1. In4AlAsSb4 (R3m), -1% biaxial strain in the (0001) plane: PET-OMat-S (machine-learned potential) V/N 33.3 A^3/atom
2. KS (P63/mmc), started as wurtzite: optB88-vdW V/N 40.1 A^3/atom
3. LTO CuLa<sub>2</sub>O<sub>4</sub>, -1.5% uniaxial strain along [010]: PET-MAD-S 1.6 (machine-learned potential) V/N 13.5 A^3/atom [observed: unstrained CuLa2O4 (Cmce): volume 13.63 Å³/atom (diffraction)]
4. Cu<sub>2</sub>CeSi<sub>2</sub> (I4/mmm, tetragonal): DFT (LDA) V/N 15.4 A^3/atom [observed: volume 16.59 Å³/atom (198 K, diffraction)]
5. Pt<sub>3</sub>IrW<sub>4</sub> (Fmm2, orthorhombic), -0.8% uniaxial strain along [010]: DFT-r2SCAN V/N 15.1 A^3/atom
6. delta-TaN: OFR2 V/N 10.6 A^3/atom [observed: TaN (P6/mmm): volume 11.28 Å³/atom (diffraction)]
7. NbBiSn<sub>2</sub>O<sub>6</sub> (R3, rhombohedral), +1.5% uniaxial strain along [11-20]: rev-vdW-DF2 V/N 17.8 A^3/atom
8. AgAu2PSe4 (I-42m): DFT (LDA) V/N 24.2 A^3/atom
9. Li2CdGeS3Te (Cm): MACE-MPA-0 (machine-learned potential) V/N 24.1 A^3/atom
10. SnCaTeO<sub>6</sub> (P312, trigonal), +1% uniaxial strain along [1-100]: DFT-HSE06 V/N 13.5 A^3/atom
11. CrMoRu<sub>2</sub>N<sub>4</sub> (P-6m2, hexagonal): DFT-HSE06 V/N 9.2 A^3/atom
12. FeK<sub>2</sub>Se<sub>2</sub> (Ibam, orthorhombic): DFT-r2SCAN V/N 29.0 A^3/atom
13. Ti3Sn (Pm-3m): rev-vdW-DF2 V/N 17.7 A^3/atom
14. Hf6GaAl (P-6m2): DFT-PBEsol V/N 19.5 A^3/atom
15. Sn<sub>2</sub>Ni<sub>2</sub>SrBa (Cm, monoclinic), -0.75% biaxial strain in the (001) plane: DFT-r2SCAN V/N 26.3 A^3/atom
16. PbSr<sub>5</sub>Te<sub>6</sub> (P-31m, trigonal): DFT (LDA) V/N 35.2 A^3/atom
17. In<sub>3</sub>ZnAsSe<sub>4</sub> (P1, triclinic), P1 order with 50% unlike pairs: DFT-HSE06 V/N 28.2 A^3/atom
18. Sr2RhCdN (P4/mmm), +2% uniaxial strain along [001]: SevenNet-l3i5 (machine-learned potential) V/N 23.9 A^3/atom
19. Ta<sub>2</sub>Sn<sub>3</sub>Zr<sub>3</sub>N<sub>2</sub> (Fmmm, orthorhombic): HISS V/N 18.0 A^3/atom
20. Ga<sub>2</sub>Cu<sub>5</sub>ZnCa<sub>4</sub> (Amm2, orthorhombic): DFT-PBEsol V/N 17.5 A^3/atom
21. Al<sub>4</sub>Pt<sub>5</sub>PdSr<sub>2</sub> (Cmmm, orthorhombic): DFT-r2SCAN V/N 18.3 A^3/atom
22. SnCu<sub>2</sub>Cs<sub>2</sub>Te<sub>4</sub> (C222, orthorhombic): DFT-HSE06 V/N 34.9 A^3/atom
23. In2Bi3Sb (P-6m2): DFT-r2SCAN (remark: doubtful: the k-mesh, or the interpolation on it, may be too coarse) V/N 30.5 A^3/atom
24. Al<sub>7</sub>Cu<sub>2</sub>Ni<sub>3</sub>Co<sub>2</sub> (Amm2, orthorhombic), -1% biaxial strain in the (010) plane: DFT-r2SCAN V/N 11.7 A^3/atom
25. TaSe<sub>5</sub> (Cmcm, orthorhombic): r²SCAN+D3(BJ) V/N 24.7 A^3/atom
26. CrV<sub>6</sub>Ge (Pm-3, cubic): DFT-r2SCAN V/N 13.0 A^3/atom
27. Pt<sub>3</sub>V<sub>2</sub> (I4/mmm, tetragonal): optB88-vdW V/N 14.6 A^3/atom
28. PbCuTiH6 (F-43m): DFT-PBEsol V/N 10.6 A^3/atom
29. Ga<sub>4</sub>N<sub>3</sub>P (R3m, rhombohedral), at 2 GPa: DFT-PBEsol V/N 13.1 A^3/atom
30. C<sub>28</sub>H<sub>14</sub>Br<sub>2</sub>N<sub>4</sub> (P-1, triclinic): r²SCAN+D3(BJ) V/N 10.8 A^3/atom
31. Ag<sub>2</sub>Nb<sub>3</sub> (P6<sub>3</sub>/mmc, hexagonal): MS0 V/N 20.0 A^3/atom
32. Ge<sub>2</sub>N<sub>2</sub>O (Cmc2<sub>1</sub>, orthorhombic): DFT-PBEsol V/N 14.0 A^3/atom [observed: volume 13.68 Å³/atom (diffraction)]